Within HSE06@PBE, trigonal K2NaCl3 (space group P-3m1) (+1.2% biaxial strain in the (0001) plane) is found to have a calculated bandgap of 6.18 eV. Within r²SCAN+rVV10, orthorhombic stannous bromide (SnBr2) (space group Pnma) is found to have an atomic volume of 30.6 Å3/atom. Within r2SCAN meta-GGA, monoclinic Cd2VPO7 (space group P2_1) is found to have a total magnetic moment per atom of 0.00 μB/atom. alpha-thallium metal (+1% biaxial strain in the (0001) plane) was studied in PW91, where its mean density of states in a window of roughly ±0.2 eV centred on EF equals 0.445 states/eV per atom, its ⟨vF⟩ equals 10.50 10⁵ m/s and its direction-averaged in-plane stress σip (positive for tension) equals 0.469 GPa. rhombohedral PtNiTe2 (space group R3m) was studied in r2SCAN meta-GGA, where its calculated bandgap equals 0.00 eV. orthorhombic PbSnSTe (space group Amm2) was studied in rev-vdW-DF2, where its mh* (harmonic average over directions) equals 0.193 m_0. Measurements on KBSi2O6 (P212121) find a = 4.704, b = 9.963, c = 10.435 Å (diffraction, on the paper's own axes). Within r2SCAN meta-GGA, lisitsynite (KBSi2O6) (-1.5% uniaxial strain along [001]) is found to have a length of lattice vector a of 4.719 Å, a lattice parameter b of 9.985 Å, a c lattice constant of 10.29 Å, a crystallographic density Dx of 2.769 g/cm^3, an average nearest-neighbour interatomic distance of 1.646 Å and a shortest K–neighbor distance in the first coordination shell of 2.666 Å. GdPdGa (space group Pbcm) was studied in PBE+U, where its formation energy per atom equals -0.78 eV atom⁻¹. Within MACE-MPA-0+D3(BJ) (machine-learned potential), LiScO2 (space group P41212) is found to have a lowest optical phonon frequency at Γ (imaginary shown as negative) of 39.20 cm⁻¹. hexagonal NbMoS4 (space group P-6m2) (+1.5% uniaxial strain along [11-20]) was studied in GFN1-xTB (tight binding), where its mean density of states in a window of roughly ±0.2 eV centred on EF equals 0.751 states/eV per atom, its strain energy equals 1.437 meV per atom and its axial stress under uniaxial loading (tensile positive) equals 1.669 GPa. tetragonal ordered In0.5Sc0.5N (space group P-4m2) was studied in DFT-LDA, where its atomic volume equals 14.6 Å3/atom. orthorhombic Ti4CN3 (space group Pmmm) (-3% biaxial strain in the (010) plane, other dimensions held) was studied in DFT-LDA, where its mean density of states in a window of roughly ±0.2 eV centred on EF equals 0.352 states/eV per atom, its strain energy equals 44.96 meV per atom and its direction-averaged in-plane stress σip (positive for tension) equals -27.84 GPa. Within DFT (PBE), cubic SrPbZrTiO6 (space group F-43m) (+3.6% biaxial strain in the (001) plane) (remark: doubtful) is found to have a mh* (harmonic average over directions) of 1.603 m_0. Experiment gives unstrained SiC (27-layer polytype, R3m) a volume of 10.34 Å³/atom (diffraction). 27R-SiC (space group R3m) (-1.5% uniaxial strain along [1-100]) was studied in Tersoff (force field), where its atomic volume equals 10.3 Å3/atom. Within PET-MAD-S 1.6 (machine-learned potential), orthorhombic K2HfWF12 (space group Cmmm) is found to have an atomic volume of 17.5 Å3/atom. Within MACE-MPA-0 (machine-learned potential), hexagonal W3MoSe6Te2 (space group P-6m2) (remark: doubtful: it includes the strain energy of another functional's geometry) is found to have a formation energy per atom of -0.45 eV atom⁻¹. Cr3Si-type triniobium aluminide (-0.5% biaxial strain in the (110) plane) was studied in DFT (PBEsol) (remark: doubtful), where its strain energy equals -1.357 meV per atom. Within DFT (PBEsol), hexagonal Eu6AgIn (space group P-6m2) is found to have an atomic volume of 30.5 Å3/atom. orthorhombic SRO (SrRuO3) (space group Cmcm) was studied in r2SCAN meta-GGA (remark: doubtful: it includes the strain energy of another functional's geometry), where its relative total energy (Imma phase taken as zero) equals 89.10 meV per atom. In the lab, CdS (P63mc) at ambient pressure shows a band gap of 2.58 eV (at 1.3 K). wurtzite cadmium(II) sulfide (at 4 GPa) was studied in GW (G₀W₀@PBE), where its calculated bandgap equals 2.09 eV. Within DFT (PBE), trigonal Pd5Hg (space group P3m1) (+0.5% biaxial strain in the (11-20) plane) is found to have an atomic volume of 16.4 Å3/atom. Measurements on unstrained ZnS (4-layer polytype, P63mc) find a volume of 19.81 Å³/atom (diffraction). Within PET-MAD-S 1.6+D3(BJ) (machine-learned potential), 4H-zinc(II) sulfide (space group P6_3mc) (-1.5% biaxial strain in the (0001) plane) is found to have an atomic volume of 18.9 Å3/atom. Within r2SCAN meta-GGA, a two-dimensional crystal of MoSTe (+2% uniaxial strain along a shortest lattice vector) (remark: doubtful) is found to have an EA of 5.09 eV. Within RPBE+D3, a two-dimensional crystal of BiSbSeTe2 (+0.8% uniaxial strain in its plane, at right angles to a shortest lattice vector) is found to have a me* of 0.10 m_0. Within PET-MAD-S 1.6+D3(BJ) (machine-learned potential), tetragonal PbSi4C5 (space group I-4m2) is found to have a bulk modulus of 191 GPa. Within r2SCAN meta-GGA, MgZnO2 (space group Cm) (-1% biaxial strain in the (100) plane) is found to have a me* of 0.30 m_0. Within PET-OMAD-S (machine-learned potential), trigonal Cd3Zn3S5Te (space group P3m1) is found to have a Voigt–Reuss–Hill shear modulus of 19.38 GPa, an isotropic Young's modulus in the Voigt–Reuss–Hill (VRH) scheme of 52.60 GPa, an elastic stiffness constant C11 of 88.72 GPa, an elastic stiffness constant C12 of 48.46 GPa, an elastic stiffness constant C13 of 41.76 GPa and an elastic stiffness constant C33 of 110.3 GPa. Within DFT (PBEsol), rhombohedral HfSi2N4 (space group R3m) (remark: doubtful) is found to have a mh* (harmonic average over directions) of 1.201 m_0. Measurements on LaTaN2O (perovskite) find an optical gap of 2.0 eV (powder, 298 K, diffuse reflectance onset). Within DFT-LDA, orthorhombic LaTaN2O (space group Fmmm) is found to have a calculated bandgap of 0.55 eV. CdHgZn3S5 (space group R3m) (+1.6% biaxial strain in the (0001) plane) was studied in DFT (PBEsol), where its atomic volume equals 21.9 Å3/atom. orthorhombic HfTi3Se5O3 (space group Pmm2) (on the lattice of HfTa3Se5O3) was studied in DFT (PBE), where its calculated bandgap equals 0.00 eV. trigonal ScGaAl2N4 (space group P3m1) was studied in SevenNet-0 (machine-learned potential), where its formation energy per atom equals -1.23 eV atom⁻¹.